Simulation summary

When a neutral As-on-Se antisite in a sheet of Te2As2Se (60-atom cell) is calculated with HSE06, the calculated electronic gap between occupied and empty levels is 0.000 eV.
We ran PBEsol on ordered Zr0.5Ti0.5NbNi2Si4 (space group No. 107) and found that its ΔH_f is -0.7 eV atom⁻¹.
We ran PET-MAD-S 1.6 (machine-learned potential) on Mg2PdAl (space group No. 194) and found that its second-order elastic constant C44 is 46.97 GPa, its Poisson's ratio (Voigt–Reuss–Hill average) is 0.267, its polycrystalline P-wave velocity is 5.760 km/s, its polycrystalline transverse sound velocity is 3.248 km/s and its Debye temperature derived from elastic moduli is 411.4 K.
We ran r²SCAN on the (110) surface of Rh2Sn (space group Pnma) (6.7 Å film) and found that its surface energy per unit area is 1.7 J m⁻².
When Hf5MoSi4 (space group No. 83) is calculated with mBEEF, the calculated E_gap is 0.0 eV.
We ran HSE06 on ScZr2Au6 (space group No. 12) and found that its calculated E_gap is 0.0 eV.
We ran HSE06 on RhNiCu2(010) surface (space group No. 12) (t_film = 6.4 Å) and found that its density of electronic states g(E) within roughly 0.2 eV on either side of the Fermi level is 0.265 states/eV per atom, its spin polarization near the Fermi level is -5.62 % and its largest local spin magnetic moment μ_spin is 1.193 μ_B.
When a (110) thin film of LiCaCoH6 (≈9 Å thick, H → F substitution at the outermost H sites) is calculated with HSE06, the calculated E_gap is 4.0 eV.
We ran HSE06 on a neutral platinum-on-germanium antisite defect (site 2 of 3) in Ca2NbPt3Ge4 (space group No. 115) (30-atom host supercell) and found that its density of electronic states g(E) within roughly 0.4 eV on either side of the Fermi level is 0.402 states/eV per atom.
We ran PBEsol on Ti2V3Si4 (space group No. 14) and found that its density of electronic states g(E) within roughly 0.4 eV on either side of the Fermi level is 0.539 states/eV per atom, its G_VRH is 119.8 GPa, its E_VRH is 294.7 GPa, its Poisson's ratio (Voigt–Reuss–Hill average) is 0.230, its polycrystalline P-wave velocity is 8.323 km/s and its polycrystalline transverse sound velocity is 4.930 km/s.
When Sr2Rh2Ga3 (space group No. 12) is calculated with r2SCAN+rVV10, the density of electronic states g(E) within roughly 0.4 eV on either side of the Fermi level is 0.414 states/eV per atom.
When BaAl2S4(100) surface (space group No. 125) (t_film = 3.8 Å) is calculated with HISS+SOC, the EA is 2.5 eV.
We ran r²SCAN on magnesium substituting for titanium in TiNbSi (space group No. 157) (1-in-9 replacement) and found that its lattice parameter along the a axis is 6.812 Å, its cell parameter along the c axis is 3.555 Å, its avg. dopant–NN distance (12 neighbors) is 2.855 Å and its relative change in volume per atom is 0.171 %.
When Pd6Ge2Sb(10-10) surface (space group No. 189) (t_film = 12.3 Å) is calculated with PBEsol, the workfunction is 4.7 eV.
We ran HISS on a neutral tantalum-site vacancy in TaFeCo4 (space group No. 216) (24-atom host supercell) and found that its density of electronic states g(E) within roughly 0.4 eV on either side of the Fermi level is 0.368 states/eV per atom, its spin polarization near the Fermi level is -30.77 %, its net spin magnetic moment per cell is 39.64 μ_B and its largest local spin magnetic moment μ_spin is 3.120 μ_B.
When LaI3 (space group No. 63) is calculated with r2SCAN+D3(BJ), the lattice parameter along the a axis is 4.434 Å, the length of lattice vector b is 14.10 Å, the cell parameter along the c axis is 10.09 Å, the density ρ is 5.469 g/cm^3, the average distance from each atom to its closest neighbor is 3.248 Å and the mean layer spacing is 7.051 Å. In the lab, it shows a = 4.37 Å (powder, Debye-Scherrer X-ray diffraction, on the paper's own axes) and a density of 5.63 g/cm³.
We ran WC on the (101) surface of Ba4Ga (space group I4/m) (11.6 Å film) and found that its density of electronic states g(E) within roughly 0.2 eV on either side of the Fermi level is 1.257 states/eV per atom.
We ran optPBE-vdW on Ir substituting for Ga in Ti2GaC MAX phase (space group P63/mmc) (1 in 8) (remark: doubtful: it includes the strain energy of another functional's geometry) and found that its energy of substitution is 0.8 eV.
When FeAl5 (space group Pmma) is calculated with r²SCAN, the lattice parameter along the a axis is 8.274 Å, the length of lattice vector b is 3.060 Å, the cell parameter along the c axis is 6.976 Å, the density ρ is 3.586 g/cm^3, the average distance from each atom to its closest neighbor is 2.479 Å and the minimum distance between any two atoms is 2.445 Å.
We ran PBEsol on bismuth substituting for copper in 2H delafossite CuAlO2 (1-in-8 replacement) and found that its energy of substitution is 1.2 eV.
When carbon substituting for phosphorus in Ga4Al2N5P (space group No. 8) (1-in-6 replacement) is calculated with PBEsol (remark: doubtful), the energy of substitution is -0.1 eV.
When SmN (space group No. 225) is calculated with HISS (remark: doubtful: the run may have ended in a false, metastable or unconverged electronic or spin state), the calculated E_gap is 0.0 eV. When SmN (Fm-3m) is measured, the optical gap is 1.3 eV (give or take 0.1, at an unstated temperature, by optical reflection and transmission, on a polycrystalline film).
We ran SCAN+rVV10 on In2Ga3BAs6 (space group No. 6) and found that its median of the energy distribution of optical transitions is 3.823 eV.
We ran PBEsol on ordered BaAl0.75In0.25SnH (space group No. 156) and found that its electron effective mass is 0.27 mₑ.
We ran LDA on Sn2CdTeS2 (space group No. 63) and found that its volume is 25 A^3/atom.
When the (001) surface of Ti2IrGe2 (space group C2/m) (8.4 Å film) is calculated with PET-OMat-S (machine-learned potential), the surface energy per unit area is 1.2 J m⁻².
We ran SCAN+rVV10 on a neutral gold-site vacancy (next to 3 Au, 2 Mg and 7 Pd) in Mg2Pd5Au5 (space group No. 12) (36-atom host supercell) and found that its density of electronic states g(E) within roughly 0.4 eV on either side of the Fermi level is 0.420 states/eV per atom.
When Mg2NiAg(110) surface (space group No. 123) (t_film = 10.8 Å) is calculated with mBEEF, the density of electronic states g(E) within roughly 0.2 eV on either side of the Fermi level is 0.459 states/eV per atom.
When iridium substituting for tungsten in Ba3W2O9 (space group No. 167) (1-in-4 replacement) is calculated with AK13, the net spin magnetic moment per cell is 3 μ_B and the largest local spin magnetic moment μ_spin is 1.528 μ_B.
When lead substituting for palladium (next to 10 Pd and 4 Te) in Pd13Te3 (space group No. 227) (1-in-26 replacement) is calculated with r²SCAN, the lattice parameter along the a axis is 12.92 Å, the avg. dopant–NN distance (14 neighbors) is 3.036 Å and the relative change in volume per atom is 3.092 %.
When a neutral copper-site vacancy in YScCu (space group No. 129) (24-atom host supercell) is calculated with r²SCAN, the density of electronic states g(E) within roughly 0.4 eV on either side of the Fermi level is 1.064 states/eV per atom.
We ran r²SCAN on WPO5 (space group No. 15) and found that its lattice parameter along the a axis is 7.125 Å, its length of lattice vector b is 7.843 Å and its cell parameter along the c axis is 7.274 Å.